First-principles data

Q: What does r2SCAN meta-GGA give for Y$_{2}$Al$_{3}$BN$_{6}$ (space group No. 8) (at 1.5 GPa)?
A: The CBM effective mass is 0.49 m0.

Task: estimate the CHGNet 0.3.0 (machine-learned potential) result for SrCaO2 (space group R-3m) (at 6 GPa) (remark: without LO-TO splitting).
Answer: highest Γ-point phonon frequency 420 cm⁻¹

Q: What does optB88-vdW give for YReIr$_{2}$Si$_{2}$ (space group No. 65)?
A: The mean atomic volume is 16.7 Å^3/atom.

Task: estimate the DFT (PBE) result for CsVBr$_{3}$ (space group No. 194) (spins alternating (0001) planes).
Answer: maximum spin magnetic moment on a single atom 2.946 μB
Experiment gives CsVBr3 (P63/mmc) an ordered moment of 1.87 μB (for V, at a low temperature, by neutron scattering).

Q: What does PET-MAD-S 1.6 (machine-learned potential) give for Ba$_{2}$Ag$_{2}$PBi (space group No. 187) (+0.75% biaxial strain in the (11-20) plane)?
A: The mean atomic volume is 30.0 Å^3/atom.

Task: estimate the MACE-MPA-0 (machine-learned potential) result for RuIrO$_{4}$ (space group No. 113) (+3% biaxial strain in the (110) plane).
Answer: mean atomic volume 11.5 Å^3/atom

Q: What does r2SCAN meta-GGA give for Zn$_{3}$S$_{2}$Se (space group No. 156) (+4.5% biaxial strain in the (0001) plane)?
A: The directionally averaged hole effective mass (harmonic mean) is 0.417 m0, the strain energy E$_{s}$ is 35.45 meV atom⁻¹ and the mean biaxial stress (tension positive) is 5.849 GPa.

Task: estimate the r2SCAN meta-GGA result for Sc$_{3}$AlO$_{6}$ (space group No. 148).
Answer: mean atomic volume 10.9 Å^3/atom

Task: estimate the r2SCAN meta-GGA result for ordered Ge$_{0.5}$Si$_{0.5}$O$_{2}$ (space group No. 216) (at 5 GPa).
Answer: softest optical mode frequency at q = 0 (negative if unstable) -171.6 cm⁻¹

Q: What does DFT-LDA give for monoclinic InSe (space group No. 12)?
A: The bulk modulus K is 45 GPa.
As measured, it has a bulk modulus of 44 GPa (equation-of-state fit).

Q: What does DFT (PBEsol) give for Ti3Ga (space group I4/mmm)?
A: The D(E) averaged from about 0.2 eV below to about 0.2 eV above E$_{F}$ is 0.922 states/eV per atom, the Fermi velocity averaged over the Fermi surface is 2.493 10⁵ m/s, the G$_{VRH}$ is 67.27 GPa, the polycrystalline Young's modulus (Hill) is 171.5 GPa, the energy relative to the P63/mmc phase is 13.16 meV atom⁻¹ and the isotropic Poisson ratio (VRH) is 0.275.

Q: What does r2SCAN meta-GGA give for KSr$_{2}$V$_{3}$O$_{10}$ (space group No. 123)?
A: The magnetic moment per atom is 0.00 μB per atom.